Meep, on r²SCAN gives Tl12Sb (Im-3, no. 204) a wire-grid polarisation extinction ratio for 248 nm light of 14.3 dB and a wire grid polarizer transmission (248 nm) of 42 %.
r2SCAN meta-GGA predicts that In2AgAsTe2 (Cc, no. 9) has a theoretical EP at the smallest direct gap of 3.01 eV.
As measured, NiSi2 (Fm-3m) has a plasma energy of 4.6 eV. PBEsol, from the optical spectrum gives NiSi2 (Fm-3m) (wavelength: 555, thickness: 10) a plasma frequency ωp of the free electrons of 5.54 eV.
r2SCAN meta-GGA gives Ga3Co4Ta (001) (I4/mmm, no. 139) a vacuum work function of 4.22 eV.
r²SCAN+rVV10 gives the (101) surface of La2Te (Pnma) (remark: perhaps lowered by a distortion) a specific surface energy of 0.74 J/m2.
r2SCAN meta-GGA gives SnNiCa (P21/c, no. 14) an rms Fermi velocity of 4.20 10⁵ m/s.
r²SCAN+rVV10, from the optical spectrum gives Sc2SrO2 (I4/mmm, no. 139) a plasma frequency ωp of the free electrons of 2.78 eV.
G₀W₀@r²SCAN gives RuMo4 (R-3m, no. 166) an excited-electron lifetime at 2 eV from one-shot GW of 7.7 fs, a G0W0 electron inelastic mean free path at 2 eV of 2.11 nm, a G0W0 electron inelastic mean free path at 5 eV of 1.4 nm, a G0W0 hole lifetime at 2 eV of 8.5 fs and an inelastic mean free path (IMFP) of 2 eV holes from G₀W₀ of 3.2 nm.
linear response in r²SCAN predicts that Ti4CO (I41md, no. 109) has an e-ph coupling parameter λ from the r²SCAN meta-GGA of 0.26.
r2SCAN meta-GGA gives CuSbS3 (R-3, no. 148) a high-frequency dielectric constant ε∞ (r2SCAN) of 11.65.
r2SCAN meta-GGA predicts that Cs2Te3 (011) (Pnma, no. 62) has a specific surface energy of 0.12 J/m2.
r2SCAN meta-GGA predicts that Cu2LuO4 (211) (I41/a, no. 88) has a specific surface energy of 1.37 J/m2.
r²SCAN+rVV10 predicts that the (10-11) surface of HoAu3Ga7 (R-3c) has a specific surface energy of 1.22 J/m2.
Eliashberg theory (on r²SCAN's linear response, with PBEsol's spin-orbit correction) gives Pd12Sc3Pa (P4/mmm, no. 123) a Sommerfeld constant from r2SCAN with any spin-orbit coupling correction included of 11.35 mJ/(mol K²), a superconducting transition temperature from anisotropic Eliashberg theory in r2SCAN, including any correction for spin-orbit coupling of 0.0 K, an EPC constant λ of 0.10, a superconducting transition temperature from isotropic Eliashberg theory of 0.0 K, a product λ⟨ω²⟩ of EPC constant and mean square phonon frequency in r2SCAN, with any SOC correction of 40 meV² and an ω_log (r2SCAN, with any SOC correction) of 17.9 meV.
a learned potential, harmonic, on a structure that the potential relaxed and DFT didn't predicts that LiBeAs (P4/nmm) has a lowest Γ-point optical phonon frequency from a machine-learned potential (negative if imaginary) of 119 1/cm, a MLIP highest zone-center phonon frequency without the non-analytical correction of 579 1/cm, a lowest cell-doubling zone-boundary phonon frequency (MLIP, imaginary modes shown as negative) of 61 1/cm, an imaginary soft-mode frequency from an ML potential (most negative value, 0 if none) of 0 1/cm, a maximum phonon frequency (machine-learning potential) of 582 1/cm and an average phonon frequency from a machine-learning interatomic potential of 287 1/cm.
r2SCAN meta-GGA predicts that the (100) surface of Zr2Co2In (P4/mbm) has a specific surface energy of 1.94 J/m2.
r²SCAN+rVV10 gives GaIn2 (110) (I4/mcm, no. 140) a vacuum work function of 4.04 eV.
HSE06 hybrid DFT predicts that ZnMg2S3 (Cmc21, no. 36) has a theoretical direct band gap of 4.24 eV.
r2SCAN meta-GGA predicts that GaTa4Se8 (F-43m) has an rms Fermi velocity of 1.52 10⁵ m/s, a plasma energy along the a direction of 1.28 eV, an unscreened plasma frequency along b of 1.28 eV and an ωp (E ∥ c) of 1.28 eV.
Boltzmann equation in the hybrid HSE06, with Mg's mass set to 112.4 gives BeMgSe2 (I-42d, no. 122) (temperature: 300, mass of: Mg, mass: 112.4) a coherence fraction κC/κL at 300 K (HSE06 phonon BTE, one element's mass changed) of 1.00 %, a four-phonon scattering fraction for heat-carrying phonons at 300 K (BTE, HSE06, one element's mass changed) of 6.0 %, a phonon mean free path at 50% cumulative lattice thermal conductivity at 300 K (BTE, HSE06, one element's mass changed) of 136.2 nm, a HSE06 phonon BTE thermal conductivity in the a direction at 300 K with a modified mass for one atomic species of 9.35 W/(m K), a BTE-calculated LTC along the b axis at 300 K using the HSE06 hybrid functional with one element assigned a different mass of 9.35 W/(m K) and a HSE06 phonon thermal conductivity in the c direction at 300 K from the Boltzmann transport equation with the mass of one atomic species changed of 8.09 W/(m K).
MPB, on r²SCAN with the gap of HSE06 predicts that BeZnTe2 (P-4m2, no. 115) has a shortest anomalous-dispersion wavelength λ_min of a waveguide of 674 nm.
HSE06, on the structure from r²SCAN+U, of the electrons alone, at long wavelengths predicts that MoLaO4 (C2/c, no. 15) has a birefringence magnitude of 0.124 and a refractive index of 2.153.
r2SCAN meta-GGA gives Ga2Sr3O6 (I4/mmm, no. 139) a theoretical bandgap energy of 1.78 eV.
DFT (PBEsol) predicts that SnV2C MAX phase has a magnetic moment of 0.00 Bohr magnetons per atom.
Boltzmann equation in r²SCAN gives Zr3Ba4O10 (I4/mmm, no. 139) a fraction of the phonon thermal conductivity carried by interband tunneling at 300 K (r2SCAN BTE) of 17.81 %, a lattice thermal conductivity anisotropy κ_max/κ_min at 300 K (r2SCAN) of 1.71, a r2SCAN phonon thermal conductivity κph in the direction of poorest heat conduction at 300 K of 2.09 W/(m K), a mode-averaged phonon linewidth normalized by frequency at 300 K with the r2SCAN meta-GGA of 4.7 % and a directionally averaged lattice thermal conductivity κL at 300 K from the r2SCAN phonon BTE of 3.08 W/(m K).
r2SCAN meta-GGA predicts that Mo4HfSc (F-43m, no. 216) has a ΔEf of -0.07 eV atom⁻¹.
r2SCAN meta-GGA predicts that Cu3AsS4 (P-43m, no. 215) has a product λ⟨ω²⟩ of EPC constant and mean square phonon frequency in r2SCAN, with any SOC correction of 123 meV² and an ω_log (r2SCAN, with any SOC correction) of 16.8 meV.
HSE06 hybrid DFT gives SnVO4 (Cmmm) a phonon mean-free-path at a normalised accumulated thermal conductivity of 0.5 at 300 K (Peierls–Boltzmann equation, HSE06) of 24.1 nm and a 4-phonon scattering normalised by total scattering for heat-transporting modes at 300 K (phonon Boltzmann equation, HSE06 hybrid DFT) of 8.3 %.
HSE06 with spin-orbit coupling where it matters, averaged at 300 K, over all directions predicts that InGeSe3 (P-31m, no. 162) has a direction-averaged hole mass from HSE06 of 0.84 m0.
HSE06 hybrid DFT predicts that Co3O5B ludwigite has a ΔEf of -1.74 eV atom⁻¹.
r²SCAN with independent particles and HSEsol's gap, where absorption reaches 1 per μm predicts that ThOTe (P4/nmm, no. 129) (gap: own, wavelength: 589, thickness: 500) (remark: 0.74 eV above the gap) has an absorption onset (α = 1 μm⁻¹) of 1.38 eV.
r2SCAN meta-GGA gives the (11-2) surface of BaPt2SnBi (P21/m) a specific surface energy of 0.70 J/m2.